Crystal; Symmetry; System; Functional; Remark; Result; observed
YNiZnSi2; I-4m2, tetragonal; -; r²SCAN; -; density of electronic states g(E) within roughly 0.2 eV on either side of the Fermi level 0.221 states/eV per atom; -
ordered Cd0.75Zn0.25Se0.25Te0.75; R3m, rhombohedral; -; r²SCAN; -; formation energy per atom -0.6 eV/atom; -
ordered ZnS0.5Se0.25Te0.25; Pm, monoclinic; -; r2SCAN+D3(BJ); doubtful: it includes the strain energy of another functional's geometry; formation energy per atom -0.8 eV/atom; -
Ti3Zn2Ga; P4/mmm, tetragonal; +1.5% biaxial strain in the (001) plane, other dimensions held; r²SCAN; -; wavenumber of the lowest-lying optical phonon at the Brillouin zone centre (negative if imaginary) 103.6 cm-1; -
MgHgZnTe3; Pmm2, orthorhombic; -; TM; doubtful: it includes the strain energy of another functional's geometry; formation energy per atom -0.4 eV/atom; -
CaGa2SiN4; I-42m, tetragonal; -; GGA-PBEsol; without LO-TO splitting; top zone-centre optical mode 822 cm-1; -
Li2Mg2TlGaO6; C2, monoclinic; -0.75% biaxial strain in the (001) plane; DD-r2SCANH; -; calculated bandgap energy 4.3 eV; -
Nb3Cu2; I4/mmm, tetragonal; -; r²SCAN; doubtful; bare c-axis plasma frequency ωp,c 4.396 eV; -
ZrTi5O3; P31m, trigonal; -; r²SCAN; without LO-TO splitting; top zone-centre optical mode 503 cm-1; -
Zr2MoAu; P4/mmm, tetragonal; -; HISS; -; "density of electronic states g(E) within roughly 0.2 eV on either side of the Fermi level 0.581 states/eV per atom; mean Fermi velocity ⟨vF⟩ 4.780 10⁵ m/s"; -
zinc-blende CdS; F-43m; +0.75% uniaxial strain along [111]; DD-r2SCANH; -; calculated Eg^dir 2.406 eV; unstrained CdS (sphalerite, F-43m): band gap 2.42 eV (298 K)
ordered MnIn0.5Ga0.5; P4/mmm, tetragonal; -; HSE; -; calculated bandgap energy 0.0 eV; -
zincblende Si0.5Ge0.5; F-43m, cubic; -; r²SCAN; -; "average κL at 300 K 133.0 W/m·K; Tr(κL)/3 at 300 K with zero isotopic mass variance 202.5 W/m·K"; -
D022 VNi3; -; +1.6% uniaxial strain along [001]; r²SCAN; -; cell volume per atom 11 Å³/atom; unstrained VNi3 (I4/mmm): volume 11.14 Å³/atom (diffraction)
ordered Sc2Se2.5S0.5; Pm, monoclinic; -; HSE; -; calculated Eg^dir 1.969 eV; -
AlB4N5; I-4m2; -0.75% biaxial strain in the (001) plane; HSE; -; calculated Eg^dir 5.234 eV; -
ordered CdS0.2Se0.2Te0.6; R3m, rhombohedral; +0.8% uniaxial strain along [0001]; Stillinger-Weber (force field); -; cell volume per atom 31 Å³/atom; -
CaAuP; P63/mmc, hexagonal; -; r²SCAN; -; wavenumber of the lowest-lying optical phonon at the Brillouin zone centre (negative if imaginary) 57.22 cm-1; -
ordered Hf0.25Ti0.75C; Cmmm, orthorhombic; -; r²SCAN; -; density of electronic states g(E) within roughly 0.2 eV on either side of the Fermi level 0.129 states/eV per atom; -
LaPdAsF; P4/nmm, tetragonal; -; HSE; -; formation energy per atom -2.2 eV/atom; -
MnHfN2; P3m1; -; GGA-PBEsol; -; wavenumber of the lowest-lying optical phonon at the Brillouin zone centre (negative if imaginary) 182.8 cm-1; -
monoclinic ZnWO4; -; +1% uniaxial strain along [010]; HSE; -; calculated bandgap energy 4.5 eV; -
D1a Ni4W; -; -; r2SCAN+rVV10; -; density of electronic states g(E) within roughly 0.2 eV on either side of the Fermi level 0.865 states/eV per atom; -
ScPt2In; Cmcm, orthorhombic; -; WC; -; density of electronic states g(E) within roughly 0.2 eV on either side of the Fermi level 0.492 states/eV per atom; -